Simulation summary

orthorhombic In<sub>4</sub>NiCoCa<sub>2</sub> (space group Amm2) (on the lattice of Ca2NiAuIn4) was studied in r²SCAN (remark: without LO-TO splitting), where its maximum zone-center phonon frequency (no LO-TO splitting) equals 185 1/cm.

Within r²SCAN, tetragonal Ba<sub>2</sub>As (space group I4/mmm) (+3% biaxial strain in the (100) plane) (remark: without LO-TO splitting) is found to have a maximum zone-center phonon frequency (no LO-TO splitting) of 124 1/cm.

Within PBEsol, rhombohedral Cd<sub>4</sub>ZnS<sub>2</sub>Se<sub>3</sub> (space group R3m) (+1% biaxial strain in the (0001) plane) (remark: without LO-TO splitting) is found to have a maximum zone-center phonon frequency (no LO-TO splitting) of 288 1/cm.

Zn3CdSSe2Te (space group P1) (-0.8% uniaxial strain along [001]) was studied in PBEsol (remark: without LO-TO splitting), where its maximum zone-center phonon frequency (no LO-TO splitting) equals 293 1/cm.

Within PBEsol, tetragonal NiRu<sub>2</sub>Y<sub>3</sub> (space group P4/mmm) (+2% biaxial strain in the (110) plane) (remark: without LO-TO splitting) is found to have a maximum zone-center phonon frequency (no LO-TO splitting) of 213 1/cm.

Within HISS, tetragonal TaYGe (space group P4/nmm) (remark: without LO-TO splitting) is found to have a maximum zone-center phonon frequency (no LO-TO splitting) of 219 1/cm.

Within PBEsol, trigonal Lu<sub>3</sub>AsS<sub>2</sub> (space group P-3m1) (remark: without LO-TO splitting) is found to have a maximum zone-center phonon frequency (no LO-TO splitting) of 296 1/cm.

Within N12, cubic BeS<sub>2</sub> (space group Pa-3) (remark: without LO-TO splitting) is found to have a maximum zone-center phonon frequency (no LO-TO splitting) of 516 1/cm.

L10 FePt (space group P4/mmm) was studied in AM05 (remark: without LO-TO splitting), where its maximum zone-center phonon frequency (no LO-TO splitting) equals 237 1/cm.

Within PET-OMat-S (machine-learned potential), rhombohedral Cd<sub>3</sub>HgSTe<sub>3</sub> (space group R3m) (remark: without LO-TO splitting) is found to have a maximum zone-center phonon frequency (no LO-TO splitting) of 248 1/cm.

hexagonal Ru<sub>7</sub>Nb (space group P-6m2) was studied in PBEsol (remark: without LO-TO splitting), where its maximum zone-center phonon frequency (no LO-TO splitting) equals 267 1/cm.

Within r²SCAN, cubic InCo<sub>7</sub> (space group Fm-3m) (remark: without LO-TO splitting) is found to have a maximum zone-center phonon frequency (no LO-TO splitting) of 313 1/cm.

Within r²SCAN, orthorhombic Hf<sub>2</sub>SnSiO<sub>8</sub> (space group Immm) (remark: without LO-TO splitting) is found to have a maximum zone-center phonon frequency (no LO-TO splitting) of 829 1/cm.

rhombohedral In<sub>2</sub>BAl<sub>2</sub>N<sub>5</sub> (space group R3m) was studied in r²SCAN (remark: without LO-TO splitting), where its maximum zone-center phonon frequency (no LO-TO splitting) equals 1131 1/cm.

Within PBEsol, tetragonal Sn<sub>2</sub>PtFeNb<sub>2</sub> (space group I-42d) (+1.5% biaxial strain in the (100) plane) (remark: without LO-TO splitting) is found to have a maximum zone-center phonon frequency (no LO-TO splitting) of 266 1/cm.

Within SevenNet-0 (machine-learned potential), orthorhombic Al<sub>4</sub>RuNbTi<sub>2</sub> (space group Pmmm) (remark: doubtful: it relaxed to a cell whose proportions differ from the given one's by over 8%; without LO-TO splitting) is found to have a maximum zone-center phonon frequency (no LO-TO splitting) of 301 1/cm.

Within PBEsol, rhombohedral BiGeTe<sub>2</sub> (space group R-3m) (remark: without LO-TO splitting) is found to have a maximum zone-center phonon frequency (no LO-TO splitting) of 148 1/cm.

triclinic SnGe<sub>3</sub>O<sub>4</sub> (space group P1) (+2.25% biaxial strain in the (001) plane, other dimensions held) was studied in r²SCAN+rVV10 (remark: without LO-TO splitting), where its maximum zone-center phonon frequency (no LO-TO splitting) equals 584 1/cm.

Within PBEsol, KBrF2 (space group R-3m) (remark: without LO-TO splitting) is found to have a maximum zone-center phonon frequency (no LO-TO splitting) of 460 1/cm.

tetragonal InZn<sub>2</sub>Ca (space group P4/mmm) (on the lattice of CaAu2In) was studied in vdW-DF-cx (remark: without LO-TO splitting), where its maximum zone-center phonon frequency (no LO-TO splitting) equals 212 1/cm.

CaLiSn (space group I4/mmm) was studied in r²SCAN (remark: without LO-TO splitting), where its maximum zone-center phonon frequency (no LO-TO splitting) equals 393 1/cm.

monoclinic NaCsTeBr<sub>4</sub>Cl<sub>2</sub> (space group C2) was studied in HSE12 (remark: without LO-TO splitting), where its maximum zone-center phonon frequency (no LO-TO splitting) equals 259 1/cm.

Within HSE06, Ca4Pt (space group Pm-3m) (on the lattice of Ca4Ni) (remark: without LO-TO splitting) is found to have a maximum zone-center phonon frequency (no LO-TO splitting) of 227 1/cm.

Within HISS, rhombohedral SnPbTe<sub>2</sub> (space group R3m) (+2.4% uniaxial strain along [1-100], other dimensions held) (remark: without LO-TO splitting) is found to have a maximum zone-center phonon frequency (no LO-TO splitting) of 143 1/cm. In the lab, unstrained Pb0.5Sn0.5Te (alloy, cubic rocksalt, Fm-3m) shows a highest zone-centre phonon of 41.13 cm⁻¹ (300 K, inelastic neutron scattering).